DFT results

PET-OMat-S (machine-learned potential) gives MnGeS2 (Pmmm) a bulk modulus B of 64 GPa.

PBE gives GeTiO3 (Pm-3m) a calculated E_g (direct) of 2.148 eV.

SevenNet-l3i5 (machine-learned potential) predicts that MnNiSb (F-43m) (on the lattice of MnPtSb) (remark: without LO-TO splitting) has a highest optical phonon frequency at Γ of 117 cm-1.

PBEsol gives the lithium lanthanum cadmium antimonide LiLaCdSb2 (Pmmm) a calculated band gap of 0.00 eV.

PBEsol predicts that ordered Si0.5Sn0.5 (P-3m1) has a mean carrier speed at the Fermi energy of 4.561 10⁵ m/s.

PBEsol predicts that cubic perovskite KZnF3 (-1% [001] uniaxial strain) (remark: doubtful) has a harmonic average of the effective mass of holes over crystal directions of 1.085 m_0.

PET-OMat-S (machine-learned potential) gives ScTaV4 (F-43m) an E_form of 0.11 eV per atom.

PBE predicts that Mg6Ni16As7 (Fm-3m) has an E_form of -0.35 eV per atom.

PET-MAD-S 1.6 (machine-learned potential) gives the hafnium zirconium titanium nitride Hf3Zr3TiN7 (I4mm) (-2.4% biaxial strain parallel to (100)) an E(ε) − E(0) of 18.56 meV atom⁻¹ and a direction-averaged in-plane stress σ_ip (positive for tension) of -11.04 GPa.

MS2 gives the calcium lead tin oxide CaPbSn2O6 (P4/mmm) a calculated band gap of 2.15 eV.

LDA predicts that Nd2GaScO6 (P4/mmm) (at 10 GPa) has an a of 3.840 Å, a lattice parameter c of 7.572 Å, a volumetric mass density of 7.423 g/cm3, an average nearest-neighbor distance ⟨d_NN⟩ of 2.040 Å and a mean distance d_avg of the 12 nearest atoms from the Nd site of 2.703 Å.

PBEsol gives the Pd-Ni compound PdNi (P-6m2) (+0.75% biaxial strain parallel to (10-10)) a net magnetic moment μ of 0.54 μB per atom.

r2SCAN predicts that a sheet of SnCuBi4Te8 has a calculated band gap of 0.00 eV.

PBE predicts that the Nb-W-Mo compound Nb2WMo2 (I4/mmm) (-1.5% [100] uniaxial strain) has a calculated band gap of 0.00 eV.

PBE gives CuPt-ordered InGaAs2 (R3m) (+3.6% biaxial strain in the (0001) plane) (remark: without LO-TO splitting) a highest optical phonon frequency at Γ of 236 cm-1.

PBEsol gives Ga6AlP3As4 (R3m) (+3% strain along [11-20], no Poisson relaxation) an average nearest-neighbor distance ⟨d_NN⟩ of 2.407 Å, a minimum first-shell distance around Ga of 2.366 Å and a maximum first-shell bond length around gallium of 2.463 Å.

PET-MAD-S 1.6 (machine-learned potential) predicts that ordered Ga0.25Al0.75N (Cm) (+1% biaxial strain parallel to (001)) has an atomic volume of 10.8 Å^3/atom.

r2SCAN gives SnSiGe2O8 (P-1) (-0.5% biaxial strain parallel to (001)) an atomic volume of 9.5 Å^3/atom.

r2SCAN gives the Fe-Co-Pt compound FeCoPt2 (F-43m) a net magnetic moment μ of 1.45 μB per atom.

PBEsol predicts that the hafnium niobium nitride HfNb2N3 (C2/m) has an atomic volume of 10.8 Å^3/atom.

PBE+D3(BJ) predicts that In4TeSe2S (P3m1) has an elastic constant C33 of 34.70 GPa and an elastic constant C44 of 7.16 GPa.

rSCAN predicts that ZrSiO4 (F-43m) (at the lattice parameters of GeSiO4) has a calculated E_g (direct) of 5.516 eV.

As measured, K2SnBr6 (phase not stated) has a density of 3.783 g/cm³. PBE predicts that tetragonal K2SnBr6 has a volumetric mass density of 3.511 g/cm3, an average nearest-neighbor distance ⟨d_NN⟩ of 2.842 Å, an a of 7.555 Å, a lattice parameter c of 11.21 Å and a d_min(Sn–any atom) of 2.650 Å.

LDA gives the ruthenium cobalt silicide RuCo4Si10 (R-3m) (-1.5% [0001] uniaxial strain) a mean density of states in a window of roughly ±0.4 eV centred on E_F of 0.386 states/eV per atom.

LDA gives the tantalum vanadium chromium carbide TaVCrC (P-3m1) an a of 2.934 Å, a lattice parameter c of 12.57 Å, a volumetric mass density of 10.49 g/cm3 and an average nearest-neighbor distance ⟨d_NN⟩ of 2.188 Å.

r2SCAN+rVV10 gives WPF (P-6m2) a mean density of states in a window of roughly ±0.2 eV centred on E_F of 0.863 states/eV per atom.

PBEsol predicts that the lanthanum scandium tantalum oxide LaScTa2O8 (Cm) has an E_form of -3.20 eV per atom.

r2SCAN+rVV10 gives the zirconium titanium cobalt antimonide ZrTiCo2Sb2 (P-4m2) an E_form of -0.72 eV per atom.

LDA gives a two-dimensional crystal of ScSbSeTe2 (ε = +1% along the shortest lattice translation, zero transverse strain) (remark: doubtful) an E_vac − E_CBM of 5.32 eV.

PBEsol predicts that ordered Cu3Al0.5Ga0.5 (Pmm2) (external pressure of 5 GPa) has a maximum first-shell bond length around copper of 2.561 Å and a volume change of -3.041 %.

Experimentally, MoSSe (P3m1) has an optical gap of 1.68 eV (film, 1 layer, photoluminescence). HSE06@PBE gives MoSSe (P-6m2) a calculated band gap of 1.15 eV.

PBEsol predicts that the nickel hafnium titanium oxide Ni2HfTiO6 (R3) (-0.8% biaxial strain parallel to (0001)) has an atomic volume of 10.3 Å^3/atom.